DFT results

α-moly disilicide was studied in vdW-DF-cx, where its volume equals 13 Å³/atom. When it is measured, the volume is 13.42 Å³/atom (diffraction).
caesium manganese bromide (CsMnBr3) (No. 194) was studied in AM05, where its isotropic shear modulus equals 4.59 GPa, its isotropic Young's modulus equals 12.1 GPa, its isotropic Poisson's ratio equals 0.312, its elastic constant C11 equals 18.8 GPa, its elastic constant C12 equals 6.3 GPa and its elastic constant C13 equals 3.6 GPa.
Within r2SCAN, hexagonal close-packed osmium is found to have a bulk modulus of 431 GPa. Measurements on it find a bulk modulus of 406 GPa (hcp, polycrystal, 298 K, isothermal, ultrasonic).
Within revPBE, h-lutetium manganite (No. 185) is found to have a volume of 12 Å³/atom. Experiment gives it a volume of 11.98 Å³/atom (diffraction).
Pd2ZrIn (Fm-3m) was studied in HSEsol, where its volume equals 17 Å³/atom.
Within PBE+D3, nickelous sulfate (NiSO4) (No. 63) (remark: D3 may have made this false) is found to have a spin moment of Ni of 1.58 μB. Experimentally, it has an ordered moment of 2.1 μB (CrVO4 type, for Ni, neutron diffraction).
Within PBE0, ilmenite iron titanium trioxide (No. 148) is found to have a volume of 11 Å³/atom. Measurements on it find a volume of 10.53 Å³/atom (diffraction).
tantalum(V) chloride (TaCl5) (No. 12) was studied in r2SCAN+rVV10, where its computed least direct gap equals 3.06 eV.
211 MAX phase Ti2AlC was studied in OFR2, where its isotropic shear modulus equals 122 GPa, its isotropic Young's modulus equals 286 GPa, its isotropic Poisson's ratio equals 0.176, its elastic constant C11 equals 320 GPa, its elastic constant C12 equals 65.6 GPa and its elastic constant C13 equals 65.4 GPa. In experiments on it, the shear modulus is 118 GPa (polycrystal, ultrasonic speeds of sound), the Young's modulus is 277.6 GPa (300 K, resonant ultrasound spectroscopy) and the Poisson's ratio is 0.19 (polycrystal, ultrasonic speeds of sound).
Within HSE06, Ce7Ni3 (No. 186) is found to have a lattice constant a of 9.942 Å and a lattice constant c of 6.479 Å.
Within HSE06+D3, braunite (Mn7SiO12) (remark: D3 may have made this false; near a switch in D3) is found to have an isotropic shear modulus of 78.7 GPa, an isotropic Young's modulus of 209 GPa, an isotropic Poisson's ratio of 0.325, an elastic constant C11 of 295 GPa, an elastic constant C12 of 141 GPa and an elastic constant C13 of 145 GPa.
zinc diarsenide (ZnAs2) (No. 14) was studied in vdW-DF-cx, where its formation energy equals -0.1 eV/atom. When ZnAs2 (P21/c) is measured, the formation enthalpy is -41.8 kJ/mol, or -0.144 eV/atom (single crystal, 298.15 K).
zinc chromite (ZnCr2O4) (No. 227) was studied in rVV10 (remark: without LO-TO splitting), where its highest zone-center phonon frequency equals 647 cm-1. In experiments on it, the highest zone-centre phonon is 684 cm⁻¹ (cubic normal spinel, powder, 300 K, Raman).
monoclinic thorium dicarbide was studied in HSE06, corrected for spin-orbit coupling, where its formation energy equals -0.3 eV/atom. In experiments on it, the formation enthalpy is -117.2 kJ/mol (monoclinic, 298 K).
Within vdW-DF-cx, beta-KBiSe2 is found to have a volume of 30 Å³/atom. In experiments on it, the volume is 30.22 Å³/atom (298 K, diffraction).
cubic Laves phase HoIr2 was studied in MS2, where its lattice constant a equals 7.457 Å. Experimentally, it has a = 7.503 Å (diffraction).
RbBa2P5O15 (No. 7) was studied in r2SCANh, where its formation energy equals -2.7 eV/atom.
iron diiodide (FeI2) (No. 164) was studied in PBE (remark: in its own antiferromagnetic order), where its net magnetic moment equals 0.0 μB/atom.
cubic cadmium difluoride was studied in PET-OMat, Reuss's bound at 300 K, on a structure that the potential relaxed and DFT didn't, where its bulk modulus equals 85 GPa. Measurements on it find a bulk modulus of 105.4 GPa (fluorite, 295 K, adiabatic, ultrasonic pulse).
orthoferrite SmFeO3 (Pnma) was studied in PBEsol, where its volume equals 11 Å³/atom. Experimentally, it has a volume of 11.63 Å³/atom (diffraction).
Within RPBE, Zr2InC MAX phase (No. 194) is found to have a volume of 19 Å³/atom.
Mo3Sb7 (Im-3m) was studied in optB86b-vdW, where its lattice constant a equals 9.616 Å. When it is measured, a = 9.569 Å (cubic Ir3Ge7-type, 300 K, powder X-ray diffraction).
inverse spinel diiron nickel tetraoxide (No. 74) was studied in rev-vdW-DF2 (remark: the same as without the splitting, since it is a metal in rev-vdW-DF2), where its highest phonon at Γ with LO-TO splitting equals 611 cm⁻¹.
Within HSE06, spinel CoCr2O4 (Fd-3m) (on the r2SCAN+U structure) (remark: on the structure from r²SCAN+U) is found to have an electronic permittivity of 4.70.
La5Si3 (No. 140) was studied in PBEsol, where its lattice constant a equals 7.925 Å and its lattice constant c equals 13.550 Å. In experiments on it, a = 7.95 Å.
lithium hydride (LiH) (No. 225) was studied in HSE06+D3, where its bulk modulus equals 43 GPa. When it is measured, the bulk modulus is 35.7 GPa (NaCl structure).
AuTeI (No. 14) was studied in r2SCAN+D3, where its computed least direct gap equals 1.13 eV. As measured, it has an optical gap of 0.9 eV (approximate value, spectral reflectance).
Within RPA, rutile nickelous fluoride (geometry optimized at the r²SCAN+U level) (remark: from ferromagnetic fcc Ni and F₂ molecules) is found to have a formation energy of -2.1 eV/atom. In experiments on NiF2 (P42/mnm), the formation enthalpy is -667 kJ/mol (298 K).
zircon-type gadolinium orthovanadate was studied in r2SCAN, at 300 K with vibrations, where its volume equals 14 Å³/atom. Experiment gives it a volume of 13.63 Å³/atom (diffraction).
chalcopyrite copper aluminum selenide was studied in r2SCANh, where its formation energy equals -0.8 eV/atom.
perovskite terbium scandate was studied in PBE+D3 (remark: 4f levels left out), where its computed band gap equals 4.5 eV. Measurements on TbScO3 (Pnma) find an optical gap of 5.61 eV (extrapolated as a direct edge, at an unstated temperature, by spectroscopic ellipsometry, on a film).
Within B3LYP, KTP-type thallium titanyl phosphate is found to have a computed least direct gap of 4.50 eV.